{"compound": "K3YbSi2O7", "space_group": "P6_3/mcm", "method": "DFT (r2SCAN)", "cell volume per atom [Å3/atom]": 15.2, "experiment": "volume 15.13 Å³/atom (diffraction)"}
{"compound": "LaPd2BiSb", "space_group": "P4/nmm", "method": "DFT (r2SCAN)", "cell volume per atom [Å3/atom]": 23.9}